With PBEsol, we obtain for Te_{Br} (next to 4 Cu) in AgCu3Cl2Br2 [Pm, #6] (with 25% tellurium) (remark: doubtful) a mean distance from the doped site to its 4 nearest neighbours of 2.449 Å.

With r2SCAN, we obtain for a (100)-oriented surface of VRh2Sn [I4/mmm, #139] (4.0 Å slab) (remark: doubtful) a work function of 4.65 eV.

With PBE, we obtain for HfTiSbP [P6_3mc, #186] a density of states within about 0.4 eV of the Fermi level of 0.370 states/eV per atom.

With PBE, we obtain for CsRb2Sn3I9 [P-3m1, #164] (remark: doubtful: the cell and its end members may not have kept one structure) an energy of mixing from CsSnI3 and RbSnI3 in the Pm-3m structure of -0.029 meV/atom.

With PBE, we obtain for FeCoSi4 [R-3m] an energy of formation of -0.37 eV per atom.

With PBE, we obtain for a (001)-oriented surface of NaCl-type TlBr (13.5 Å slab) an electron affinity of 2.76 eV.

With PBE, we obtain for a neutral Si vacancy (next to 1 Mo, 1 Nb, 9 Si and 3 Ta) in TaNbMoSi6 [P2] (36-atom cell) a density of states within about 0.4 eV of the Fermi level of 0.345 states/eV per atom.

Calculations on a (10-10)-oriented surface of MgS [P6_3mc, #186] (10.3 Å slab) with PBEsol yield a calculated band gap of 2.60 eV.

Calculations on Tl3VSe3S [R3m, #160] with TPSS yield a hole mass (harmonic mean over directions) of 0.730 m_e.

With PBE, we obtain for neutral V_{As} in In4Sb3As [P-43m, #215] (calculated in a cell of 32 atoms) a mean outward shift of the defect site's first shell of neighbours of -0.114 Å and a largest shift of a host atom of 0.721 Å.

Calculations on a (100)-oriented surface of SrSnN2 [P4/nmm, #129] (8.0 Å slab) with SevenNet-0+D3(BJ) (machine-learned potential) yield a surface energy of 0.98 J/m².

Calculations on a neutral Si vacancy (next to 2 Ge and 2 Si) in Si3CGe2 [I-4m2] (30-atom cell, from the pure elements) with PBEsol yield a defect formation energy of 0.89 eV.

Calculations on a (110)-oriented surface of alpha-CsCl (11.5 Å slab) with HSE06@PBE yield a calculated band gap of 5.65 eV. When bulk CsCl (Pm-3m) is measured, the band gap is 8.3 eV.

Calculations on the (311) surface of AuGe2 [Fm-3m] (3.7 Å film) with PBEsol yield a density of states within about 0.2 eV of the Fermi level of 0.390 states/eV per atom.

Calculations on a (100)-oriented surface of Ag2NiSn [P4/nmm, #129] (6.3 Å slab) with LDA (remark: doubtful: it includes the strain energy of another functional's geometry) yield a surface energy of 1.29 J/m².

With revPBE, we obtain for a (100)-oriented surface of MnP-type NiSi (5.2 Å slab) a work function of 4.70 eV. When NiSi (Pnma) is measured, the work function is 4.84 eV (approximate value).

With SCAN, we obtain for a (110)-oriented surface of inverse Heusler Mn2CoAl (4.0 Å slab) a net moment of 2.26 μB per atom.

With RPBE, we obtain for a (11-20)-oriented surface of wurtzite BP (7.9 Å slab) an electron affinity of 4.48 eV.

Calculations on a (11-20)-oriented surface of NbW2CN2 [P-6m2, #187] (4.3 Å slab) with PET-MAD-S 1.6 (machine-learned potential) yield a surface energy of 3.16 J/m².

Calculations on a (001)-oriented surface of rock-salt HfN [Fm-3m, #225] (8.9 Å slab) with MACE-MPA-0 (machine-learned potential) yield a surface energy of 1.36 J/m².

Calculations on Ta substituting for Zr in ZrAgCu4 [F-43m] (1 in 4) with PBEsol yield a substitution energy of 1.61 eV.

Calculations on a neutral Nb vacancy (3-fold site) in Nb3AlC2 [P63/mmc] (48-atom cell, from the pure elements) with PET-OMAD-S (machine-learned potential) yield a defect formation energy of 3.82 eV.

Calculations on SnMoSe2S2 [Pm] with LDA yield a density of states within about 0.4 eV of the Fermi level of 0.344 states/eV per atom.

Calculations on neutral V_{P} (site 4 of 5) in B6P5As [Cm, #8] (36 atoms per supercell, pure elements as reference) with MACE-MPA-0+D3(BJ) (machine-learned potential) yield a defect formation energy of 4.38 eV.

With r2SCAN+rVV10, we obtain for MoSeTe [P6_3mc, #186] a mean electron mass of 0.52 electron masses.

Calculations on delafossite PdCoO2 [R-3m, #166] with WC yield a density of states within about 0.4 eV of the Fermi level of 0.427 states/eV per atom.

With WC, we obtain for a (110) thin film of GaN (thickness t ≈ 8 Å) an ionization potential of 5.80 eV.

With LDA, we obtain for Si7C5Ge2 [P1, #1] a density of states within about 0.4 eV of the Fermi level of 0.128 states/eV per atom.

With PBE, we obtain for a (110)-oriented surface of V2CrFe [P4/mmm, #123] (4.0 Å slab) (remark: doubtful) a calculated band gap of 0.00 eV.

With PBEsol, we obtain for the (100) surface of Ga3PAs2 [Imm2] (4.0 Å film) a calculated band gap of 1.59 eV.

Calculations on YSc2InN4 [P2/m] with PBEsol yield a calculated widest gap near the Fermi level of 0.693 eV and a calculated gap between filled and empty levels of 0.693 eV.

With r2SCAN, we obtain for neutral V_{Ge} (site 5 of 5) in Ge5SiN8 [Pm, #6] (calculated in a cell of 28 atoms) a calculated widest gap near the Fermi level of 1.558 eV and a calculated gap between filled and empty levels of 0.000 eV.